First-principles data

Compound, Symmetry, Case, Method, Remark, Result, experiment
La2VMoN4, P-6m2, -, PBEsol, -, density ρ 8.259 g/cc; mean distance to the closest neighbouring atom 2.211 Å; lattice parameter a 3.064 Å; lattice parameter c 11.89 Å; V-site bond length averaged over the 6 nearest neighbours 2.106 Å, -
AuInV4Se8, F-43m, -, r2SCAN, doubtful: it includes the strain energy of another functional's geometry, E_f -0.78 eV/atom, -
Na4SSe, P4/mmm, +1% biaxial strain in the (001) plane, r²SCAN+D3(BJ), -, volume 24.2 Å³/atom, -
Na5NiSO2, P4/mmm, "(100) biaxial strain, ε = -1%", PBEsol, -, lattice parameter c 7.913 Å; density ρ 2.418 g/cc; mean distance to the closest neighbouring atom 2.174 Å; shortest S–neighbor distance in the first coordination shell 2.985 Å; longest S bond length in the first coordination shell 3.212 Å; perpendicular strain ε⊥ along the (100) normal 0.439 %, "unstrained Na5NiSO2 (P4/mmm): a = 4.582, c = 8.141 Å (diffraction)"
CoNi3W8, Pm-3m, -, PBE, -, E_f 0.79 eV/atom, -
NiSi2 (nickel disilicide), Fm-3m, +2.25% [001]/[110] shear strain, LDA, without LO-TO splitting, highest phonon wavenumber at q = 0 (without LO–TO splitting) 344 cm-1, -
Ni3Cu5, P2/m, "(010) biaxial strain, ε = -0.75%", revPBE, -, energy difference ΔE with respect to the unstrained lattice 1.211 meV/atom; average in-plane stress (σxx + σyy)/2 (tensile > 0) -2.231 GPa, -
HfSi2N4, R3m, -, GLLB-SC, -, calculated minimum vertical band gap 4.423 eV, -
Mn2Fe2CoNi3, P4mm, under an applied pressure of 10 GPa, PBEsol, -, maximum local spin moment 2.206 μB, -
Fe6ZnGa, P2/m, -, PBE, -, total magnetic moment per atom 1.73 μB per atom, -
Ta6CN2, P312, +1.2% uniaxial deformation along [0001], LAK, -, density of states within about 0.2 eV of the Fermi energy 0.273 states/eV per atom, -
NbWCo6, P-6m2, "(0001) biaxial strain, ε = +2.4%", PBEsol, -, lattice parameter a 5.188 Å; lattice parameter c 4.002 Å; density ρ 11.22 g/cc; mean distance to the closest neighbouring atom 2.474 Å; shortest Nb–neighbor distance in the first coordination shell 2.552 Å; longest Nb bond length in the first coordination shell 2.595 Å, -
NbRuC, P-62m, -, PBE, -, calculated energy band gap 0.00 eV, -
HfZrSn2O8, P422, -, PBEsol, doubtful, hole eff. mass (directional harmonic avg.) 1.719 m_e, -
Zn2SnSiO6, R3, -, PBEsol, -, E_f -1.88 eV/atom, -
LaNbCoAu, Amm2, -, PBEsol, -, density of states within about 0.2 eV of the Fermi energy 0.878 states/eV per atom; Fermi-surface average of vF 3.011 10⁵ m/s, -